Computed values

orthorhombic ordered Mg0.5Cd0.5Se (space group Amm2, #38) (+1% (100) biaxial strain) was studied in r²SCAN, where its median energy of the optical transitions equals 6.024 eV, its energy relative to the unstrained cell equals 0.468 meV/atom and its mean in-plane stress, positive in tension equals 0.357 GPa.

rock salt indium monophosphide (space group Fm-3m, #225) was studied in r²SCAN, where its volume equals 21 Å³ per atom. Experiment gives InP (F-43m) a volume of 25.27 Å³/atom (diffraction).

tetragonal NbNi8 (space group I4/mmm, #139) (-0.75% (100) biaxial strain) was studied in GGA-PBEsol, where its volume equals 11 Å³ per atom.

Within r²SCAN, monoclinic ordered Mg0.5Zn0.375Cd0.125Se (space group C2, #5) (+3% strain applied along the [001] axis) is found to have a volume of 25 Å³ per atom.